At the optB88-vdW level, In2AlGaAs4 in Pm (SL with (m, n) = (2, 2)) shows a calculated band gap of 0.3 eV.
At the r2SCAN meta-GGA level, NiFe in P-6m2 shows a calculated band gap of 0.0 eV.
At the HSE06 hybrid DFT level, V2SSeTe2 in P3m1 shows a calculated band gap of 0.0 eV.
According to RPBE, MnFe2Co in P-6m2 (remark: doubtful) has a calculated band gap of 0.0 eV.
At the SCAN level, In3GaTeSeS2 in P3m1 (SL with (m, n) = (1, 1)) shows a calculated band gap of 0.9 eV.
When GeS0.25Se0.75 (alloy, Pnma) is measured, the band gap is 1.27 eV (nanostructure, diffuse reflectance). According to GW (G₀W₀@PBE), Ge4SSe3 in Pm has a calculated band gap of 1.0 eV.
At the HSE06 hybrid DFT level, a sheet of GeBi2SeTe3 shows a calculated band gap of 0.5 eV.
According to revPBE+D3(BJ), a sheet of BiSbS3 (two layers, turned 180°, S over S) has a calculated band gap of 0.8 eV.
According to HSE06 hybrid DFT, a two-dimensional (2D) nanosheet of PtSSe (bilayer, 0° twist, Se atop Se) has a calculated band gap of 0.9 eV.
At the HSE06@PBE level, MgZnCd2Te4 in P-4m2 (SL with (m, n) = (2, 2)) shows a calculated band gap of 1.9 eV.
Experiment gives Mo2S3Se (alloy, P63/mmc) an optical gap of 1.79 eV (1 layer, photoluminescence). According to GW (G₀W₀@PBE), Mo2S3Se in P3m1 (remark: doubtful) has a calculated band gap of 1.1 eV.
According to GW (G₀W₀@PBEsol), W4S4Se3Te in Pm has a calculated band gap of 1.2 eV.
At the revPBE level, VCr in Pm-3m (SL with (m, n) = (1, 1)) shows a calculated band gap of 0.0 eV.
At the GGA-PBEsol level, Fe2Co3Pt3 in P-4m2 shows a calculated band gap of 0.0 eV.
According to GGA-PBEsol, Ti2TaNbCu4 in P4/mmm has a calculated band gap of 0.0 eV.
According to GGA-PBEsol, PbMgSe2 in P6_3mc has a calculated band gap of 1.2 eV.
At the HSE06@PBE level, RbYF4 in R-3m shows a calculated band gap of 9.3 eV.
At the GGA-PBE level, a two-dimensional (2D) nanosheet of hafnium diselenide (bilayer, 0° twist, Se over deeper-lying Se) shows a calculated band gap of 0.5 eV.
According to SCAN, Pt2GeSi in Pmn2_1 has a calculated band gap of 0.0 eV.
At the PBE+D3(BJ) level, Mo2TeSSe2 in R3m (SL with (m, n) = (2, 2)) shows a calculated band gap of 0.0 eV.
According to GGA-PBE, In2PAs in P-4m2 has a calculated band gap of 0.0 eV.
According to GW (G₀W₀@PBE), Sn4SSeTe2 in Pm has a calculated band gap of 0.7 eV.
At the GGA-PBEsol level, CoPtSi2 in P4mm shows a calculated band gap of 0.0 eV.
At the optB88-vdW level, a two-dimensional (2D) nanosheet of gallium(II) sulfide (180°-twisted bilayer, S-on-Ga stacking) shows a calculated band gap of 1.9 eV.
As measured, Pd (Fm-3m) has a band gap of 0 eV (a metal, no gap). According to RPBE, fcc palladium has a calculated band gap of 0.0 eV.
At the SCAN level, a two-dimensional (2D) nanosheet of lead iodide (bilayer, 0° twist, I atop I) shows a calculated band gap of 2.7 eV.
According to GGA-PBE, AgCuIn2Se2S2 in C2 (SL with (m, n) = (1, 1)) (remark: doubtful: the gap is so narrow that the bands may be crossed or inverted) has a calculated band gap of 0.0 eV.
According to rSCAN, TaInSeS in Pmm2 (SL with (m, n) = (1, 1)) has a calculated band gap of 0.0 eV.
At the PBE+D3(BJ) level, a two-dimensional (2D) nanosheet of ZrSSe shows a calculated band gap of 0.6 eV.
Experimentally, SnO2 (P42/mnm) has a band gap of 3.62 eV (300 K). At the RPBE level, anatase-type tin dioxide in I4_1/amd shows a calculated band gap of 1.3 eV.
At the HSE06@PBE level, a two-dimensional (2D) nanosheet of tungsten diselenide (bilayer, 0° twist, Se atop Se) shows a calculated band gap of 2.0 eV.
According to GGA-PBE, CdHgZn2Se4 in P3m1 (SL with (m, n) = (1, 1)) (remark: doubtful: the gap is so narrow that the bands may be crossed or inverted) has a calculated band gap of 0.1 eV.